DFT results

hybrid DFT (HSE06) predicts that rhombohedral Pt [#166] has a volume of 15.2 A^3/atom. Experiment gives Pt (Fm-3m) a volume of 15.09 Å³/atom (diffraction). hybrid DFT (HSE06) gives tetragonal Pd5PbGe [#123] an elastic tensor component C33 of 213.9 GPa, an elastic tensor component C44 of 62.56 GPa, a polycrystalline Poisson's ratio ν (Hill average) of 0.337, a polycrystalline P-wave velocity of 4.363 km/s, a v_t (polycrystal) of 2.162 km/s and a Debye temperature (elastic) of 283.7 K. TASK predicts that rhombohedral PtN2O2 [#166] has a calculated smallest valence-to-conduction band gap at the same k-point of 2.729 eV. PBEsol+DMFT predicts that VSnTaS6 [Cm] has a maximum long-time d-shell magnetic moment in the paramagnetic phase of 1.739 μB and a max. instantaneous d moment of 2.267 μB. PET-OMat-S (machine-learned potential) gives tetragonal TaNi6Si [#123] a volume of 11.5 A^3/atom. DFT (PBEsol) predicts that orthorhombic HfGe2 [#63] (+2% axial strain along [001] at fixed cross-section) has a calculated band-gap energy of 0.00 eV. In experiments on unstrained HfGe2 (Cmcm), the band gap is 0 eV (a metal, no gap). DFT (LDA) gives tetragonal SnTe3 [#129] (starting from the P21/m structure) a calculated band-gap energy of 0.00 eV. DFT (LDA) predicts that rhombohedral CsSnF3 [#161] (remark: doubtful: it includes the strain energy of another functional's geometry) has a formation enthalpy of -2.65 eV/atom. MACE-MPA-0 (machine-learned potential) predicts that Zr2PdPtGe2 [Pmc21] has a polycrystalline shear modulus in the Voigt-Reuss-Hill approximation of 78.01 GPa, a VRH Young's modulus of 201.7 GPa, a polycrystalline Poisson's ratio ν (Hill average) of 0.293, a polycrystalline P-wave velocity of 5.152 km/s, a v_t (polycrystal) of 2.788 km/s and a Debye temperature (elastic) of 357.8 K. vdW-DF-C09 predicts that rhombohedral ordered Sn0.5Ge0.25Si0.25 [#160] has a calculated band-gap energy of 0.00 eV. vdW-DF3-opt2 predicts that trigonal ZrP2O6F2 [#164] has a volume of 13.8 A^3/atom. r2SCAN+rVV10 predicts that rhombohedral Mo3Co2Cu3 [#155] (remark: doubtful: a missing or small moment may come from starting with too little spin, or none) has a formation enthalpy of 0.44 eV/atom. TASK predicts that rhombohedral CBrAs [#160] ((0001) biaxial strain, ε = -1.5%) has a calculated band-gap energy of 3.88 eV. PBEsol+DMFT gives Ti2BiSb3 [Fmm2] a calculated band-gap energy of 0.00 eV. hybrid DFT (HSE06) predicts that monoclinic PtSi2O4 [#14] ([100] axis strained uniaxially by -3%) has a calculated band-gap energy of 2.09 eV. GAM predicts that In4B2P3As3 [P3m1] has a formation enthalpy of 0.31 eV/atom. G0W0+BSE predicts that triclinic ordered CsAl0.5In0.5C2O6 [#2] has a lowest direct exciton binding energy of 1.921 eV and a RI at 589 nm (incl. excitons) of 1.625. hybrid DFT (HSE06) predicts that monoclinic SbIn3S4Te2 [#8] ([001] axis strained uniaxially by +1.6%) has a volume of 33.4 A^3/atom. hybrid DFT (HSE06) predicts that orthorhombic MgNi5 [#65] has a D(E) averaged from about 0.2 eV below to about 0.2 eV above E_F of 0.316 states/eV per atom, a spin polarization near E_F of -42.06 % and a maximum site-projected spin moment of 0.804 μB. DFT (r2SCAN) predicts that rhombohedral Cu3Se2 [#155] (pressure: 8 GPa) has a volume change of -8.035 %. DFT (PBEsol) predicts that tetragonal V2CrFe9 [#123] (remark: doubtful: it relaxed to a cell whose proportions differ from the given one's by over 8%) has a volume of 10.6 A^3/atom. DFT (r2SCAN) predicts that tetragonal AlSr2NbO6 [#123] (67% unlike-species pairs, P4/mmm ordering) has a formation enthalpy of -3.30 eV/atom. PET-OMat-S (machine-learned potential) gives tetragonal Ni5GaP [#123] ((100) biaxial strain, ε = -0.8%) a total energy per atom referenced to zero strain of 1.244 meV/atom and a half-trace of the in-plane stress tensor (compression negative) of -2.176 GPa. hybrid DFT (HSE06) gives Sr2Ca2SiGe [Imma] (+3% biaxial strain in the (001) plane, other dimensions held) a calculated smallest valence-to-conduction band gap at the same k-point of 1.055 eV, a total energy per atom referenced to zero strain of 11.31 meV/atom and a half-trace of the in-plane stress tensor (compression negative) of 1.848 GPa.